DFT results

crystal, space group, system, experiment, method, result
Co₁₆Si₁₅P, Fm-3m, -, -, r2SCAN, net spin moment 0.46 μB per atom
CaV2O6, C2/m, -, -, HSE06, theoretical energy band gap 4.51 eV
Mo6Co7, R-3m, (10-14) surface, -, r2SCAN, surface energy per unit area 2.96 J m-2
Dy₃Au₄Zn₂, Pnma, -, -, r²SCAN+rVV10, shear elastic modulus 26 GPa; elastic modulus (E) 73 GPa
Y2HfS5, Pnma, (001) surface, -, r²SCAN+rVV10, semilocal electron affinity χ = E_vac − E_C 4.89 eV; ionization energy (IE) calculated with a semilocal XC functional 6.40 eV
GeF2, P212121, -, volume = 16.73 Å³/atom (diffraction), r2SCAN, average volume per atom 16.3 Å3/atom
KIr₂O₆, P-31m, -, -, r2SCAN, elongation of the equilibrium crystal shape 1; flatness of the Wulff construction 1.86; Wulff-shape surface energy Σγ_hkl A_hkl/ΣA_hkl 0.48 J m-2; formation energy of a 5 nm nanoparticle -0.929 eV/atom; Wulff crystal sphericity 0.87; relative area of the {0001} form in the equilibrium morphology 25.2 %
Na₂HgSiTe₄, I-42m, -, -, r²SCAN+rVV10, E_b (hydrogenic donor) 11.1 meV; donor Bohr radius 35.3 angstrom; static relative permittivity ε_r screening a point charge 18.3
1:2 ordered perovskite Ba₃MgTa₂O₉, -, -, -, evGW0, theoretical energy band gap 5.69 eV
spinel MgSc2Se4, Fd-3m, (110) surface, -, RPBE, RPBE adsorption energy of H 0.70 eV
Mg₃MoO₆, R-3, -, -, r²SCAN+rVV10, density 4.11 g/cc; E_compound − E_competing phases 51 meV atom⁻¹; cohesive energy 5.52 eV/atom
MnRuAs₄, P2₁2₁2, -, -, r2SCAN, density 7.25 g/cc; E_compound − E_competing phases 24 meV atom⁻¹; cohesive energy 3.84 eV/atom
Sc5Pt4Ge6, Immm, -, -, r2SCAN, density 9.11 g/cc; E_compound − E_competing phases 36 meV atom⁻¹; cohesive energy 5.41 eV/atom; N(E_F) 0.27 per eV per atom
La₃₁Sc, Pm-3m, -, -, r2SCAN, shear elastic modulus 16 GPa; elastic modulus (E) 37 GPa
Ru₁₆AuSi₁₅, Fm-3m, (331) face, -, r2SCAN, surface energy per unit area 1.92 J m-2
Li₂InAlTe₄, C2, -, -, "an optimally tuned hybrid (PBE-based, with a spin-orbit correction)", theoretical difference between the minimum direct gap and the fundamental gap with the optimally tuned hybrid functional 0.00 eV
CsSr₂Nb₃O₁₀, P4/mmm, (001) face, -, r2SCAN, surface energy per unit area 0.26 J m-2
TaReO₆, P2₁/m, -, -, r²SCAN+rVV10, formation enthalpy -2.25 eV/atom
Ti₂V₂C₃, C2/m, Clᵢ, -, r2SCAN, E_b of one added Cl atom -1.28 eV; lattice volume expansion due to a single chlorine interstitial 13.8 Å^3; ΔM_tot of the cell on adding one Cl atom 0.00 Bohr magnetons
Sr₄Zr₃TiO₁₂, P-1, (11-2) face, -, r2SCAN, surface energy per unit area 1.29 J m-2
harmunite (CaFe₂O₄), -, -, formation enthalpy = -1476.5 kJ/mol (298 K), r2SCAN, formation enthalpy -2.14 eV/atom
Cs₁₂PdIr₃F₂₈, Immm, -, -, r2SCAN, formation enthalpy -2.50 eV/atom
LaPd₂Cu, Pnma, (110) face, -, r2SCAN, surface energy per unit area 1.19 J m-2
ZnTe, -, -, -, HSE06, hole Fermi surface complexity factor (HSE06) 2.0; smallest principal hole effective mass (HSE06) 0.47 m0; largest eigenvalue of the HSE06 hole effective mass tensor 0.47 m0; minimum same-k energy spacing between the topmost valence band and the next near the valence band maximum in HSE06 0.00 eV; assured HSE06 complexity factor for holes 2.0; assured hole density-of-states effective mass (HSE06) 0.73 m0
ordered Hf₀.₅Ti₀.₅O₂, P2₁2₁2, Alᵢ, -, "the study of a defect (r²SCAN, against HSE06's band edges, with one trapped carrier's self-interaction removed)", "defect formation enthalpy at mid-gap E_F under the growth conditions most favourable to the defect -3.88 eV; ΔE_f of the interstitial (E_F at mid-gap, μ of the pure element) -6.15 eV"
Pd₄Ag₅, I4/mmm, -, -, r2SCAN, density 11.04 g/cc; E_compound − E_competing phases 5 meV atom⁻¹; cohesive energy 3.49 eV/atom; N(E_F) 0.29 per eV per atom
cubic perovskite BaNpO₃, -, -, -, r²SCAN+rVV10, average volume per atom 17.2 Å3/atom
Pd5Ga2, Pnma, neutral Pd vacancy, -, r2SCAN, ΔM_tot per vacancy 0.00 Bohr magnetons
Sr₃Ta₄O₁₂, Im-3, -, -, r²SCAN+rVV10, bulk modulus K 196 GPa
Ca3SnV4(PO4)8, Cm, -, -, HSE06, formation enthalpy -2.54 eV/atom
DyCu₃Ga₂, P6/mmm, -, -, r2SCAN, density 8.77 g/cc; E_compound − E_competing phases 67 meV atom⁻¹; N(E_F) 0.41 per eV per atom
CdAlSbTe, R3m, (11-20) surface, -, the study of adsorption in HSE06+D4 (starting from r²SCAN's structures), "H* adsorption energy ΔE_ads (hybrid DFT, HSE06+D4) 0.35 eV"